NbReSi in P6̄2m by PBEsol => volume per atom 14.7 A^3/atom
Al₃P₂As in Imm2 by PET-MAD-S 1.6 (machine-learned potential) => volume per atom 21.3 A^3/atom
low cristobalite (SiO₂) by Vashishta (force field) => volume per atom 13.5 A^3/atom [expt.: volume 14.36 Å³/atom (301 K, diffraction)]
YScO₃ in R3c by PBEsol => volume per atom 12.7 A^3/atom
MoSSe in P3m1 by r²SCAN+D3(BJ) => volume per atom 19.1 A^3/atom
khatyrkite (Al₂Cu) by MACE-MPA-0 (machine-learned potential) => volume per atom 14.9 A^3/atom [expt.: volume 14.96 Å³/atom (diffraction)]
Al₃GaP₃As in Amm2 by PET-OMat-S (machine-learned potential) => volume per atom 21.5 A^3/atom
ferroelectric LiNbO₃ by LDA => volume per atom 10.2 A^3/atom [expt.: volume 10.62 Å³/atom (293 K, diffraction)]
TaNbMoP₃ in Amm2 by PBE => volume per atom 15.5 A^3/atom
Mg3P2 in Pn-3m by SevenNet-0 (machine-learned potential) => volume per atom 22.1 A^3/atom [expt.: volume 20.75 Å³/atom (diffraction)]
TaSi2C3 in P3m1 by PET-OMat-S (machine-learned potential) => volume per atom 11.7 A^3/atom
ordered HgS₀.₅Se₀.₅ in P3m1 by PBE => volume per atom 28.9 A^3/atom